Crystal; Symmetry; System; experiment; Theory; Remark; Result
ordered Cd0.5Hg0.5S; Cm, monoclinic; -; -; LDA; doubtful: the gap is so narrow that the bands may be crossed or inverted; calculated smallest direct gap 0.068 eV
ZnAl3; I4/mmm, tetragonal; -; -; HSE06; doubtful: it includes the strain energy of another functional's geometry; energy of formation 0.04 eV per atom
TaAsP; P4/nmm, tetragonal; -; -; HSE03; -; calculated band gap 0.00 eV
SrTa2S5O; Cm; -1% uniaxial strain along [001]; -; PBEsol; doubtful; "mean electronic relative permittivity 8.668; long-wavelength refractive index (mean over directions) 2.944"
ordered La3Al0.5In0.5C; Fm-3m, cubic; -; -; r2SCAN; -; volume 28.7 Å³ per atom
palladium (Pd); -; (110) in-plane biaxial strain of +1.6%; unstrained Pd (Fm-3m): plasma energy = 5.46 eV (Drude fit by eye to infrared optical constants); WC; -; "density of states within about 0.2 eV of the Fermi level 2.287 states/eV per atom; mean Fermi velocity 2.870 10⁵ m/s; Drude plasma energy (mean over directions) 7.220 eV; resistivity times mean free path, ρλ (mean over directions) 4.258 10⁻¹⁶ Ω m²"
CuScSe2; P3m1, trigonal; -; -; PET-MAD-S 1.6 (machine-learned potential); -; lowest optical phonon at the zone centre (negative if imaginary) 78.06 cm⁻¹
α-silver gallium oxide; -; (0001) in-plane biaxial strain of -2%; unstrained AgGaO2 (α, R-3m): band gap = 2.4 eV; DD-r²SCANH; -; calculated band gap 2.29 eV
InAl3P4; Amm2; -; -; r2SCAN; -; "density 3.051 g/cm³; mean distance to the nearest neighbour 2.389 Å; lattice constant a 3.946 Å; lattice constant b 7.898 Å; lattice constant c 11.16 Å; mean distance from the P site to its 4 nearest neighbours 2.419 Å"
Cs2Sr2PBi; P4mm, tetragonal; -; -; r²SCAN+D3(BJ); -; highest zone-centre vibration of the computed cell 194.4 cm⁻¹
NaIrTe2; P63/mmc, hexagonal; (0001) in-plane biaxial strain of -1.5%; -; PBE0; -; "calculated smallest direct gap 2.135 eV; energy relative to the unstrained cell 5.362 meV/atom; mean in-plane stress, positive in tension -2.221 GPa"
WNi2Cu; P4/mmm; -; -; r²SCAN-L; doubtful: it includes the strain energy of another functional's geometry; energy of formation 0.03 eV per atom
ordered CuIn0.5Ga0.5O2; Pmma, orthorhombic; -; -; r²SCAN+D3(BJ)-ATM; doubtful; hole mass (harmonic mean over directions) 2.973 m_e
HfTiSnPtSe8; P2/m, monoclinic; -; -; r2SCAN; doubtful: it includes the strain energy of another functional's geometry; energy of formation -0.86 eV per atom
Pd3AgCu2; P-3m1, trigonal; -; -; HSE06; -; volume 14.5 Å³ per atom
V3S3SeTe2; Cm, monoclinic; -; -; PBEsol; doubtful: it includes the strain energy of another functional's geometry; energy of formation -0.74 eV per atom
ordered Sc0.25In0.25Al0.5N; Cm, monoclinic; -; -; r2SCAN; -; mean electron mass 0.63 electron masses
ordered CaCuP0.5As0.5; P-6m2, hexagonal; -; -; HSE06; -; volume 19.4 Å³ per atom
Sr2PtH4; I4/mmm, tetragonal; (001) in-plane biaxial strain of +2%; -; HSE06; -; calculated band gap 1.46 eV
Ni2PdZn3; P4/mmm, tetragonal; -; -; PBEsol; -; lowest optical phonon at the zone centre (negative if imaginary) 114.5 cm⁻¹
HfMoSe2Te2; P-6m2, hexagonal; -; -; rVV10; -; volume 25.7 Å³ per atom
Cd3Se2Te; Pmm2, orthorhombic; -; -; PBEsol; -; calculated band gap 0.33 eV
pyrite-type silica; -; at 3 GPa; SiO2 (rutile (stishovite), P42/mnm) at ambient pressure: highest zone-centre phonon = 967 cm⁻¹ (Raman scattering); HSE06; without LO-TO splitting; top optical phonon 851 cm⁻¹
LaCu2BiO2S2; P4mm; -; -; SevenNet-l3i5 (machine-learned potential); -; volume 16.9 Å³ per atom